Simulation summary

1. HfNbSe4, sheet: PBEsol lattice constant a 3.550 Å, lattice constant b 6.174 Å, mean distance to the nearest neighbour 2.607 Å, height between the outermost atoms 3.269 Å
2. rock-salt lead selenide (No. 225), (110) biaxial strain, ε∥ = +1.6%, ε⊥ = 0: GFN1-xTB (tight binding) energy relative to the unstrained cell 9.126 meV/atom, mean in-plane stress, positive in tension 3.376 GPa
3. TlAlTe2 (No. 140): HSE06@PBE theoretical smallest direct gap 1.013 eV
4. titanium dioxide (No. 227), pressure: 4.5 GPa: MACE-MPA-0 (machine-learned potential) volume 24 Å³/atom [experiment: TiO2 (P42/mnm) at ambient pressure: volume = 10.39 Å³/atom (diffraction)]
5. Ag2ZrWS6 (R3): rev-vdW-DF2 (remark: doubtful: the gap is so narrow that the bands may be inverted) hole mass (harmonic mean over directions) 0.876 m_e
6. zinc-blende HgSe (F-43m), +0.75% biaxial strain in the (001) plane: LDA (remark: without LO-TO splitting) highest zone-center phonon 133 cm-1 [experiment: unstrained HgSe (F-43m): highest zone-centre phonon = 133 cm⁻¹ (90 K, Raman scattering)]
7. TiMo (Cmmm), +2.25% shear strain between [100] and [010]: EAM (force field) (remark: doubtful: it relaxed to a cell whose proportions differ from the given one's by over 8%) lowest optical phonon at the zone centre (negative if imaginary) 114.9 cm⁻¹
8. MnFe2 (No. 164), biaxially strained by -3% in the (0001) plane: PBEsol density of states within about 0.2 eV of the Fermi level 1.182 states/eV per atom, spin polarisation near the Fermi level 49.08 %, largest spin moment on one atom 2.041 μB, mean in-plane stress, positive in tension -17.92 GPa
9. body-centered cubic sodium: rSCAN volume 38 Å³/atom [experiment: volume = 39.49 Å³/atom (293 K, diffraction)]
10. WMoO4 (Cm), at 2 GPa: LDA hole mass (harmonic mean over directions) 0.429 m_e
11. Cs2InBiCl6 (No. 123), +3% shear, axes [110] and [001]: PBEsol energy relative to the unstrained cell 0.225 meV/atom, shear stress 0.095 GPa
12. YPt5 (No. 191): PBEsol density 16.61 g/cm³, mean distance to the nearest neighbour 2.721 Å, lattice constant a 5.276 Å, lattice constant c 4.415 Å, mean distance from the Pt site to its first shell of neighbours 2.667 Å
13. NaLiNb2O6 (R3): PBE theoretical band gap 3.2 eV
14. scandium nitride (No. 186), using the InN cell parameters: PBEsol bulk modulus 100 GPa [experiment: ScN (Fm-3m): bulk modulus = 221 GPa (powder, synchrotron XRD in a diamond anvil cell to 53.9 GPa)]
15. TaNbO5 (Pmm2), +2% biaxial strain in the (001) plane: SevenNet-l3i5+D3(BJ) (machine-learned potential) energy relative to the unstrained cell 9.452 meV/atom, mean in-plane stress, positive in tension 5.641 GPa
16. CaMgFeH6 (No. 216): PBEsol lattice constant a 6.650 Å, density 2.852 g/cm³, mean distance to the nearest neighbour 1.750 Å, shortest distance from Ca to its first shell of neighbours 2.353 Å, longest distance from Ca to its first shell of neighbours 2.353 Å
17. Zr2InN (No. 194): LDA volume 17 Å³/atom
18. PtAsF, sheet, +1.5% uniaxial strain in its plane, at right angles to a shortest lattice vector: PET-OMat-S (machine-learned potential) lowest optical phonon at the zone centre (negative if imaginary) 154.7 cm⁻¹
19. bcc iron (No. 229): r²SCAN bulk modulus 176 GPa [experiment: bulk modulus = 168.3 GPa (bcc)]
20. aluminum tantalate (No. 115): r²SCAN hole mass (harmonic mean over directions) 1.020 m_e
21. ZnSnO2 (P4mm): r2SCAN+rVV10 electron effective mass 0.52 m_e
22. Mo2S3Se, sheet, under an in-plane biaxial strain of +0.5%: PBEsol (remark: doubtful) ionization potential 5.6 eV
23. TlLi2CuS2 (No. 187): r²SCAN density of states within about 0.2 eV of the Fermi level 0.126 states/eV per atom
24. TaNbN2 (Cm): PET-OMAD-S (machine-learned potential) formation energy -1.3 eV/atom